[DFT (PBEsol)] Ba3Mg2As4 (space group C2/m, #12): volume per atom = 28.7 Å³/atom
[MACE-MPA-0 (machine-learned potential)] FeCo3Ni3 (space group P63/m, #176): polycrystalline shear modulus in the Voigt-Reuss-Hill approximation = 91.84 GPa, Hill-averaged Young's modulus = 238.6 GPa, c11 = 331.6 GPa, c12 = 143.6 GPa, c13 = 111.1 GPa, c33 = 387.1 GPa
[hybrid DFT (HSE06)] SrPbSe2 (space group R-3m, #166), neutral interstitial Cu (Cu_i), relative to the pure elements, supercell of 28 atoms (remark: doubtful: it includes the strain energy of another functional's geometry): formation enthalpy = 2.01 eV
[r2SCAN+SOC] Si3GeSn2 (space group P3m1, #156), substitutional P impurity at the Sn site (P_Sn) (site 1 of 4), on 1 of 12 sublattice sites: average DOS within approximately ±0.4 eV of the Fermi level = 0.176 states/eV per atom
[BEEF-vdW] antarcticite (CaH12O6Cl2), neutral Cl vacancy (V_Cl), 42-site supercell: total magnetization of the cell = 0.926 μB, maximum local spin moment = 0.024 μB
[hybrid DFT (HSE06)] LiYF4 (space group I41/a), neutral Li-on-Y antisite, 24-atom cell (remark: doubtful: the cell, or its vacuum, may be too small for this result): calculated largest energy gap near the Fermi level = 6.521 eV, calculated energy of the lowest unoccupied state relative to the highest occupied state = 2.708 eV; vs experimental value: undoped LiYF4 (I41/a): band gap = 10.5 eV
[rev-vdW-DF2] In4SeS3 (space group P1, #1): reciprocal of the direction-averaged inverse hole effective mass = 0.314 m_e, mixing energy relative to InSe and InS in the C2/m structure = 4.397 meV atom⁻¹
[hybrid DFT (HSE06)] (11-20) KIrSe2 surface (space group R-3m, #166), thickness t = 11.6 Å (remark: doubtful: it includes the strain energy of another functional's geometry): surface formation energy = 0.79 J m-2
[N12] Ag3PS4 (space group Pmn21, #31), substitutional Te impurity at the S site (Te_S) (site 2 of 3), on 1 of 16 sublattice sites: calculated largest energy gap near the Fermi level = 1.115 eV, calculated energy of the lowest unoccupied state relative to the highest occupied state = 1.115 eV; vs experimental value: undoped Ag3PS4 (Pmn21): band gap = 2.43 eV (powder, diffuse reflectance)
[PET-OMat-S (machine-learned potential)] Fe5Sb2As2 (space group Imm2, #44): bulk modulus = 88 GPa
[WC] (100) NaIBr3 surface (space group P-1, #2), thickness t = 11.1 Å (remark: doubtful: it includes the strain energy of another functional's geometry): surface formation energy = 0.14 J m-2
[r2SCAN+D3(BJ)] Ba3Al5 (space group P63/mmc, #194), neutral Ba vacancy (V_Ba) (14-fold site), 32-atom supercell, Al-rich conditions: formation enthalpy = 1.66 eV